* Ni₄Pd intermetallic [Immm, No. 71]: DFT-r2SCAN unit cell dimension a 2.570 Å, lattice parameter b 3.486 Å, c-axis lattice parameter 12.86 Å, density 9.837 g/cm3, mean nearest-neighbour distance 2.445 Å, mean Ni–neighbor distance (12 nearest neighbors) 2.525 Å
* InGaSb2 [Pm], S substituting for Sb (site 5 of 6), 1 in 12: DFT-r2SCAN unit cell dimension a 7.756 Å, lattice parameter b 4.470 Å, c-axis lattice parameter 10.94 Å, ⟨dNN⟩ (dopant site, 4-fold coordination) 2.644 Å, atomic volume change ΔΩ/Ω0 -1.347 %
* delta-AlLiO₂, Cd replacing Al, 1 of 10 replaced: DFT-HSE06 unit cell dimension a 3.928 Å, c-axis lattice parameter 8.428 Å, ⟨dNN⟩ (dopant site, 6-fold coordination) 2.143 Å, atomic volume change ΔΩ/Ω0 4.856 %
* H₂InCl₅ [P1, No. 1]: rev-vdW-DF2 unit cell dimension a 5.152 Å, lattice parameter b 6.478 Å, c-axis lattice parameter 6.676 Å, density 2.571 g/cm3, mean nearest-neighbour distance 1.778 Å, mean In–neighbor distance (4 nearest neighbors) 2.421 Å
* NbRh intermetallic, (001)-oriented film, thickness ≈ 11 Å: DFT-PBEsol unit cell dimension a 2.821 Å, lattice parameter b 4.832 Å, mean nearest-neighbour distance 2.648 Å, z_max − z_min of the atomic positions 9.111 Å
* Ta₂Se (tantalum selenide) [P4/nmm, No. 129], Ge replacing Ta (13-fold site), Ge doping level: 12.5%: r²SCAN+D3(BJ) unit cell dimension a 3.394 Å, c-axis lattice parameter 9.756 Å, ⟨dNN⟩ (dopant site, 13-fold coordination) 2.972 Å, atomic volume change ΔΩ/Ω0 0.274 %
* RaS2 [C2/c], Se substituting for S, 1 in 16: DFT-HSE06 unit cell dimension a 9.532 Å, lattice parameter b 4.922 Å, c-axis lattice parameter 9.359 Å, average distance from the dopant site to its nearest neighbor 2.250 Å, atomic volume change ΔΩ/Ω0 0.944 %
* ordered InP₀.₅As₀.₅ [R3m, No. 160], C replacing P (site 1 of 4), 1 of 12 replaced: DFT-r2SCAN unit cell dimension a 4.218 Å, c-axis lattice parameter 82.91 Å, ⟨dNN⟩ (dopant site, 4-fold coordination) 2.240 Å, atomic volume change ΔΩ/Ω0 -1.782 %
* NiAl intermetallic [I4₁/amd, No. 141]: DFT-r2SCAN unit cell dimension a 3.467 Å, c-axis lattice parameter 7.901 Å
* Pd₅Se₄ (palladium selenide) [P2₁/c, No. 14]: DFT-PBEsol unit cell dimension a 6.618 Å, lattice parameter b 4.580 Å, c-axis lattice parameter 11.07 Å, density 8.579 g/cm3, mean nearest-neighbour distance 2.421 Å, angle β between the conventional lattice vectors a and c 101.9 °
* t-HfO₂, W replacing Hf, 1 of 16 replaced: DFT-HSE06 unit cell dimension a 3.571 Å, c-axis lattice parameter 5.157 Å, ⟨dNN⟩ (dopant site, 4-fold coordination) 2.024 Å, atomic volume change ΔΩ/Ω0 -0.822 %
* rock salt SnSe [Fm3̄m, No. 225], I replacing Se, 1 of 16 replaced: DFT-r2SCAN (remark: doubtful: the cells may differ in a second way, such as a distortion that only some of them made, so their differences needn't come from the stated change) unit cell dimension a 6.120 Å, ⟨dNN⟩ (dopant site, 6-fold coordination) 3.260 Å, atomic volume change ΔΩ/Ω0 4.773 %
* Y₆IrO₁₂ (yttrium iridium oxide) [R3̄, No. 148], Hf replacing Y, 1 of 12 replaced: DFT-PBEsol unit cell dimension a 9.676 Å, c-axis lattice parameter 9.194 Å, ⟨dNN⟩ (dopant site, 7-fold coordination) 2.184 Å, atomic volume change ΔΩ/Ω0 -1.556 %
* GeBi₂Te₄ [R3̄m, No. 166], Ag replacing Bi, 1 of 8 replaced: r²SCAN+rVV10 unit cell dimension a 4.288 Å, c-axis lattice parameter 41.22 Å, ⟨dNN⟩ (dopant site, 6-fold coordination) 3.040 Å, atomic volume change ΔΩ/Ω0 -3.896 %
* ordered In₀.₅Ga₀.₅P [P4̄m2, No. 115], Te replacing P (next to 4 In), 1 of 12 replaced: DFT-r2SCAN unit cell dimension a 4.049 Å, c-axis lattice parameter 17.33 Å, ⟨dNN⟩ (dopant site, 4-fold coordination) 2.855 Å
* 3R-AlCuO₂, Pb replacing Al, 1 of 13 replaced: DFT-r2SCAN unit cell dimension a 2.905 Å, c-axis lattice parameter 16.98 Å, ⟨dNN⟩ (dopant site, 6-fold coordination) 2.248 Å, atomic volume change ΔΩ/Ω0 4.511 %
* ilmenite-type TiZnO₃, Co replacing Zn, 1 of 8 replaced: DFT-r2SCAN unit cell dimension a 5.080 Å, c-axis lattice parameter 13.88 Å, ⟨dNN⟩ (dopant site, 6-fold coordination) 2.108 Å, atomic volume change ΔΩ/Ω0 -0.137 %
* TiRhAs (titanium rhodium arsenide) [Pnma, No. 62]: DFT-r2SCAN unit cell dimension a 6.362 Å, lattice parameter b 3.812 Å, c-axis lattice parameter 7.392 Å [observed: a = 6.334, b = 3.816, c = 7.388 Å (diffraction, on the paper's own axes)]
* Ba₂PtCu intermetallic [R3m, No. 160], K replacing Ba (site 1 of 2), 1 of 14 replaced: DFT-r2SCAN unit cell dimension a 4.484 Å, c-axis lattice parameter 25.42 Å, ⟨dNN⟩ (dopant site, 6-fold coordination) 3.409 Å, atomic volume change ΔΩ/Ω0 -0.130 %
* MgPtCuIn intermetallic [F4̄3m, No. 216]: DFT-r2SCAN unit cell dimension a 6.380 Å, density 10.17 g/cm3, mean nearest-neighbour distance 2.763 Å, minimum distance between any two atoms 2.763 Å
* orthorhombic MgGeN₂ [Pna2₁, No. 33], Ir replacing Ge, 1 of 8 replaced: DFT-r2SCAN unit cell dimension a 5.555 Å, lattice parameter b 6.613 Å, c-axis lattice parameter 5.196 Å, ⟨dNN⟩ (dopant site, 4-fold coordination) 2.000 Å, atomic volume change ΔΩ/Ω0 1.662 %
* Co₄InO₈ (cobalt indium oxide) [F4̄3m, No. 216], Ir replacing Co, 1 of 8 replaced: DFT-r2SCAN unit cell dimension a 8.231 Å, ⟨dNN⟩ (dopant site, 6-fold coordination) 2.007 Å, atomic volume change ΔΩ/Ω0 3.040 %
* MoCoGa intermetallic [F4̄3m, No. 216], Ir replacing Co, 1 of 8 replaced: DFT-r2SCAN unit cell dimension a 5.625 Å, ⟨dNN⟩ (dopant site, 8-fold coordination) 2.516 Å, atomic volume change ΔΩ/Ω0 2.377 %
* LaNiGe (lanthanum nickel germanide) [P6₃/mmc, No. 194]: DFT-r2SCAN unit cell dimension a 4.133 Å, c-axis lattice parameter 8.620 Å, density 7.038 g/cm3, mean nearest-neighbour distance 2.662 Å, minimum distance between any two atoms 2.386 Å
* Y3Ag2Si4 [C2/m]: DFT-r2SCAN unit cell dimension a 10.73 Å, lattice parameter b 4.240 Å, c-axis lattice parameter 8.211 Å, density 5.439 g/cm3, mean nearest-neighbour distance 2.606 Å, angle β between the conventional lattice vectors a and c 103.5 °
* ZnMgSiO₄ [Pmc2₁, No. 26], Ag replacing Mg, 1 of 4 replaced: DFT-r2SCAN unit cell dimension a 2.792 Å, lattice parameter b 5.004 Å, c-axis lattice parameter 9.248 Å, ⟨dNN⟩ (dopant site, 6-fold coordination) 2.252 Å, atomic volume change ΔΩ/Ω0 2.395 %
* Na2H6N4C4O5F [Cm], middle pair: DFT-PBEsol unit cell dimension a 10.68 Å, lattice parameter b 12.94 Å, c-axis lattice parameter 7.437 Å, shortest F–F distance 3.356 Å
* SrZnSi (strontium zinc silicide) [P6₃/mmc, No. 194], Ga replacing Si, 1 of 8 replaced: DFT-r2SCAN unit cell dimension a 4.283 Å, c-axis lattice parameter 9.084 Å, ⟨dNN⟩ (dopant site, 3-fold coordination) 2.490 Å, atomic volume change ΔΩ/Ω0 0.922 %
* Al₂Ga₆N₃As₅ [P1, No. 1]: DFT-r2SCAN unit cell dimension a 3.681 Å, lattice parameter b 6.397 Å, c-axis lattice parameter 12.17 Å
* ZrVCo4 [F-43m]: DFT-r2SCAN unit cell dimension a 6.787 Å
* ordered Zr₀.₄Ti₀.₆N [Immm, No. 71]: DFT-r2SCAN unit cell dimension a 3.104 Å, lattice parameter b 4.407 Å, c-axis lattice parameter 15.51 Å, density 6.198 g/cm3, mean nearest-neighbour distance 2.166 Å, minimum distance between any two atoms 2.116 Å
* Pd9Al2Bi [P4/mmm], Cd substituting for Bi, 1 in 4: DFT-r2SCAN unit cell dimension a 3.979 Å, c-axis lattice parameter 11.64 Å, atomic volume change ΔΩ/Ω0 -0.291 %